Calculated properties

According to AM05, LiMg2GaS4 [I-42m] has a formation energy of -1.15 eV/atom.

According to LDA, Cs2KRbAg2Sb2 [Pm] (remark: doubtful: it includes the strain energy of another functional's geometry) has a formation energy of -0.36 eV/atom.

According to PET-MAD-S 1.6 (machine-learned potential), K2ThAu2Te4 [C2/m] has a formation energy of -1.04 eV/atom.

At the HSE06 level, CdPb3SSeTe2 [Cm] shows a formation energy of -0.51 eV/atom.

At the r2SCAN level, Rb2ZnCl2Br2 [I4/mmm] shows a formation energy of -1.80 eV/atom.

At the r2SCAN level, In2Ga2AlN5 [I-4m2] shows a formation energy of -0.56 eV/atom.

According to r²SCAN+rVV10, Cu2HgIn2Se3S2 [Cm] (remark: doubtful: it includes the strain energy of another functional's geometry) has a formation energy of -0.52 eV/atom.

According to PET-OMat-S (machine-learned potential), SiP (silicon monophosphide) [R3m] (remark: doubtful: it includes the strain energy of another functional's geometry) has a formation energy of -0.15 eV/atom. Measurements on SiP (Cmc21) find a formation enthalpy of -61.9 kJ/mol (298 K).

At the HSE06 level, HgRh2NiC [P4/mmm] shows a formation energy of -0.03 eV/atom.

According to PET-OMat-S+D3(BJ) (machine-learned potential), Sr4Te2Br3Cl [Cm] has a formation energy of -2.20 eV/atom.

At the rev-vdW-DF2 level, SnTaS3Se [P3m1] shows a formation energy of -0.72 eV/atom.

According to RPA@r²SCAN, Ta2WMoP4 [P-6m2] has a formation energy of -0.75 eV/atom.

According to r2SCAN, W2SiGe [Cmmm] has a formation energy of 0.41 eV/atom.

At the AM05 level, barytocalcite BaCaC2O6 (remark: doubtful: it includes the strain energy of another functional's geometry) shows a formation energy of -2.30 eV/atom.

According to LDA, Ni7Ge [Fm-3m] has a formation energy of -0.16 eV/atom.

According to r2SCAN, CuGaSe2 (CGSe) [P4_2/m] has a formation energy of -0.42 eV/atom. In experiments on CuGaSe2 (I-42d), the formation enthalpy is -316.6 kJ/mol.

At the PBEsol level, BeZn2S2Se [I-4m2] shows a formation energy of -0.82 eV/atom.

According to TM, MnRuP4 [P2/m] (remark: doubtful: it includes the strain energy of another functional's geometry) has a formation energy of -0.54 eV/atom.

According to WC, ZnAl2Se4 (zinc aluminum selenide) [P-42m] (remark: doubtful: it includes the strain energy of another functional's geometry) has a formation energy of -0.80 eV/atom.

At the PBEsol level, VNb2Rh3 [P4/mmm] shows a formation energy of -0.41 eV/atom.

At the MACE-MPA-0 (machine-learned potential) level, Rb2MgSiS4 [I-42m] shows a formation energy of -1.13 eV/atom.

According to HSE06, V2AlC [R-3m] has a formation energy of -0.54 eV/atom. As measured, V2AlC (P63/mmc) has a formation enthalpy of -188.3 kJ/mol (298 K, from measured equilibrium temperature).

According to WC, Ca2Ga4SO7 [R3m] (remark: doubtful: it includes the strain energy of another functional's geometry) has a formation energy of -2.01 eV/atom.

At the PBEsol level, YZrO2 [P4/mmm] shows a formation energy of -2.67 eV/atom.

At the HSE06 level, Ge3Sn [R3m] (remark: doubtful: it includes the strain energy of another functional's geometry) shows a formation energy of 0.06 eV/atom.

At the PET-OMAD-S (machine-learned potential) level, InAuSb2 [Pmm2] (remark: doubtful: the cells may differ in a second way, such as a distortion that only some of them made, so their differences needn't come from the stated change) shows a formation energy of 0.03 eV/atom.

According to BEEF-vdW, Ag2PbSeTe2 [Cmc21] (remark: doubtful: it includes the strain energy of another functional's geometry) has a formation energy of -0.06 eV/atom.

At the MS0 level, LuLaN2 [R-3m] (remark: doubtful: it includes the strain energy of another functional's geometry) shows a formation energy of -1.57 eV/atom.

According to MACE-MPA-0 (machine-learned potential), YBi3O4Se2 [Amm2] has a formation energy of -1.60 eV/atom.

According to PBEsol, Sn3Mg3S5Te [P3m1] has a formation energy of -0.77 eV/atom.

According to r²SCAN+rVV10, HfSnSe2Te2 [P3m1] has a formation energy of -0.75 eV/atom.

At the HSE06 level, PdSnTe [F-43m] shows a formation energy of -0.42 eV/atom.